When Sr₂PdLiAs₂ (P-6m2) (-1% [010] uniaxial strain) is calculated with r²SCAN, the length of lattice vector c is 8.662 angstrom, the mass per unit volume is 5.162 g/cm^3, the mean nearest-neighbour distance is 2.758 angstrom, the distance from arsenic to the closest atom in its first coordination shell is 2.499 angstrom, the first-shell As bond distance (max.) is 2.513 angstrom and the mean ε_trans is 0.278 %.
We ran PBEsol on Mg₃Hg₃Se₄Te₂ (P3m1) (remark: doubtful) and found that its length of lattice vector c is 21.30 angstrom.
We ran r2SCAN+D3(BJ) on C18H16N4O2 (P-1) (at 2 GPa) (remark: doubtful) and found that its length of lattice vector c is 9.907 angstrom. Experimentally, C18H16N4O2 (P-1) has a = 5.416, b = 7.29, c = 10.426 Å (single crystal, 293 K, single-crystal X-ray diffraction, on the paper's own axes).
When TaAs (I4₁md) (-1% [100] uniaxial strain) is calculated with r²SCAN, the length of lattice vector c is 11.78 angstrom, the mass per unit volume is 12.27 g/cm^3, the mean nearest-neighbour distance is 2.609 angstrom, the distance from arsenic to the closest atom in its first coordination shell is 2.606 angstrom, the first-shell As bond distance (max.) is 2.615 angstrom and the mean ε_trans is 0.365 %. In the lab, unstrained TaAs (I41md) shows a = 3.436, c = 11.644 Å.
We ran PBEsol on DyCuOSe (P4/nmm) ((100) in-plane biaxial strain of -0.75%) and found that its length of lattice vector c is 8.510 angstrom, its mass per unit volume is 8.471 g/cm^3, its mean nearest-neighbour distance is 2.346 angstrom, its distance from oxygen to the closest atom in its first coordination shell is 2.225 angstrom, its first-shell O bond distance (max.) is 2.230 angstrom and its lattice strain perpendicular to the (100) planes is 0.143 %. As measured, unstrained DyCuOSe (P4/nmm) has c = 8.753 Å.
When WC-type TaN ((10-10) in-plane biaxial strain of -3.6%) is calculated with r²SCAN, the length of lattice vector c is 2.781 angstrom, the mass per unit volume is 15.86 g/cm^3, the mean nearest-neighbour distance is 2.170 angstrom, the distance from tantalum to the closest atom in its first coordination shell is 2.170 angstrom, the first-shell Ta bond distance (max.) is 2.208 angstrom and the lattice strain perpendicular to the (10-10) planes is 1.995 %. In experiments on unstrained TaN (P-6m2), a = 2.938, c = 2.883 Å (diffraction). In experiments on unstrained TaN (hexagonal, P-62m), the density is 14.1 g/cm³ (directly measured, not X-ray density).
We ran HSE06 on stannite-type Cu₂CdSnS₄ (-0.5% [100] uniaxial strain) and found that its length of lattice vector c is 10.93 angstrom, its mass per unit volume is 4.696 g/cm^3, its mean nearest-neighbour distance is 2.376 angstrom, its distance from copper to the closest atom in its first coordination shell is 2.341 angstrom, its first-shell Cu bond distance (max.) is 2.342 angstrom and its mean ε_trans is 0.196 %. When unstrained Cu2CdSnS4 (I-42m) is measured, a = 5.586, c = 10.83 Å (298 K). When unstrained Cu2CdSnS4 (tetragonal, I-42m) is measured, the density is 4.75 g/cm³ (experimental).
We ran r²SCAN on Zr₂Pd₂InP (I-42d) ((100) in-plane biaxial strain of +0.75%) and found that its length of lattice vector c is 12.60 angstrom, its mass per unit volume is 7.494 g/cm^3, its mean nearest-neighbour distance is 2.653 angstrom, its distance from palladium to the closest atom in its first coordination shell is 2.619 angstrom, its first-shell Pd bond distance (max.) is 2.767 angstrom and its lattice strain perpendicular to the (100) planes is -0.816 %.
When NaCl3 (R-3m) (+0.5% uniaxial strain along [1-100]) is calculated with PBEsol, the length of lattice vector c is 21.21 angstrom, the mass per unit volume is 1.838 g/cm^3, the mean nearest-neighbour distance is 2.410 angstrom, the distance from chlorine to the closest atom in its first coordination shell is 2.274 angstrom, the first-shell Cl bond distance (max.) is 2.274 angstrom and the mean ε_trans is -0.199 %.
When Hf₄AgIn₃ (I4/mmm) ((100) in-plane biaxial strain of +1%) is calculated with r²SCAN, the length of lattice vector c is 17.72 angstrom, the mass per unit volume is 11.57 g/cm^3, the mean nearest-neighbour distance is 3.066 angstrom, the distance from hafnium to the closest atom in its first coordination shell is 3.063 angstrom, the first-shell Hf bond distance (max.) is 3.143 angstrom and the lattice strain perpendicular to the (100) planes is -1.035 %.
We ran HSE06 on chalcopyrite AgInTe₂ ((100) in-plane biaxial strain of +1%) and found that its length of lattice vector c is 12.96 angstrom, its mass per unit volume is 5.762 g/cm^3, its mean nearest-neighbour distance is 2.817 angstrom, its distance from tellurium to the closest atom in its first coordination shell is 2.817 angstrom, its first-shell Te bond distance (max.) is 2.819 angstrom and its lattice strain perpendicular to the (100) planes is -1.290 %. Measurements on unstrained AgInTe2 (chalcopyrite, I-42d) find a = 6.42, c = 12.59 Å (298 K) and a density of 6.12 g/cm³ (X-ray).
We ran HSE06+D3 on O (P42/mnm) (at 3 GPa) and found that its length of lattice vector c is 3.258 angstrom and its mass per unit volume is 1.865 g/cm^3. In experiments on O (solid) at ambient pressure, the density is 1.568 g/cm³ (0 K).
We ran r²SCAN on C14 Laves phase TiCr₂ ((10-10) in-plane biaxial strain of -1.5%) and found that its length of lattice vector c is 7.668 angstrom, its mass per unit volume is 6.452 g/cm^3, its mean nearest-neighbour distance is 2.492 angstrom, its distance from titanium to the closest atom in its first coordination shell is 2.741 angstrom, its first-shell Ti bond distance (max.) is 2.983 angstrom and its lattice strain perpendicular to the (10-10) planes is 1.387 %. In the lab, unstrained TiCr2 (MgZn2 type (C14), P63/mmc) shows a = 4.932, c = 7.961 Å (high-temperature form).
We ran r²SCAN on scheelite-type LuVO₄ (+3% [110] uniaxial strain) and found that its length of lattice vector c is 10.91 angstrom, its mass per unit volume is 6.988 g/cm^3, its mean nearest-neighbour distance is 1.826 angstrom, its distance from lutetium to the closest atom in its first coordination shell is 2.303 angstrom, its first-shell Lu bond distance (max.) is 2.351 angstrom and its mean ε_trans is -1.045 %. As measured, LuVO4 (zircon-type, I41/amd) has a density of 6.266 g/cm³ (single crystal, 296 K, X-ray density, single-crystal X-ray diffraction).
We ran r²SCAN on Tl₂NbO₃F (I4mm) (-1.5% [100] uniaxial strain) and found that its length of lattice vector c is 15.32 angstrom, its mass per unit volume is 8.004 g/cm^3, its mean nearest-neighbour distance is 2.212 angstrom, its first-shell Nb bond distance (max.) is 2.241 angstrom and its mean ε_trans is 0.536 %.
We ran HSE06 on Mg₂AgAlTe₄ (I-42m) ((100) in-plane biaxial strain of -1.5%) and found that its length of lattice vector c is 12.29 angstrom, its mass per unit volume is 4.518 g/cm^3, its mean nearest-neighbour distance is 2.684 angstrom, its distance from tellurium to the closest atom in its first coordination shell is 2.619 angstrom, its first-shell Te bond distance (max.) is 2.824 angstrom and its lattice strain perpendicular to the (100) planes is 1.898 %.
We ran HSE06 on SrRhO₆Cl (P312) and found that its length of lattice vector c is 5.309 angstrom.
We ran HSE06+D3 on SiI₃ (R-3) (remark: doubtful: two programs disagree under rev-vdW-DF2) and found that its length of lattice vector c is 23.11 angstrom. When it is measured, a = 7.144, c = 22.213 Å (single crystal, 173 K, single-crystal X-ray diffraction).
We ran r²SCAN on TiVN₂ (R-3m) (+2.4% [11-20] uniaxial strain) and found that its length of lattice vector c is 14.30 angstrom, its mass per unit volume is 5.734 g/cm^3, its mean nearest-neighbour distance is 2.075 angstrom, its distance from titanium to the closest atom in its first coordination shell is 2.084 angstrom, its first-shell Ti bond distance (max.) is 2.108 angstrom and its mean ε_trans is -0.610 %.
When Al2NP (R3m) (+0.8% biaxial strain in the (10-10) plane) is calculated with r2SCAN+D3(BJ), the length of lattice vector c is 17.44 angstrom, the mass per unit volume is 2.746 g/cm^3, the mean nearest-neighbour distance is 2.023 angstrom, the distance from nitrogen to the closest atom in its first coordination shell is 1.900 angstrom, the first-shell N bond distance (max.) is 2.068 angstrom and the lattice strain perpendicular to the (10-10) planes is -0.517 %.
We ran r²SCAN on SiO₂ (I4₁/amd) (+1% [100] uniaxial strain) and found that its length of lattice vector c is 41.96 angstrom, its mass per unit volume is 1.662 g/cm^3, its mean nearest-neighbour distance is 1.612 angstrom, its distance from oxygen to the closest atom in its first coordination shell is 1.605 angstrom, its first-shell O bond distance (max.) is 1.624 angstrom and its mean ε_trans is -0.299 %. When unstrained SiO2 (hexagonal) is measured, the density is 2650 kg/m³, or 2.65 g/cm³ (298 K).
We ran PBEsol on ErCoC (P4₂/mmc) (-0.8% [100] uniaxial strain) and found that its length of lattice vector c is 6.697 angstrom, its mass per unit volume is 9.291 g/cm^3, its mean nearest-neighbour distance is 2.003 angstrom, its distance from carbon to the closest atom in its first coordination shell is 1.775 angstrom, its first-shell C bond distance (max.) is 1.790 angstrom and its mean ε_trans is 0.182 %.
We ran r²SCAN on Mg₃VNi₄ (R-3m) (-2.4% [11-20] uniaxial strain) and found that its length of lattice vector c is 20.66 angstrom, its mass per unit volume is 5.707 g/cm^3, its mean nearest-neighbour distance is 2.478 angstrom, its distance from nickel to the closest atom in its first coordination shell is 2.417 angstrom, its first-shell Ni bond distance (max.) is 3.024 angstrom and its mean ε_trans is 0.818 %.
When TeSe (P6₃mc) is calculated with PBEsol (remark: doubtful), the length of lattice vector c is 9.390 angstrom.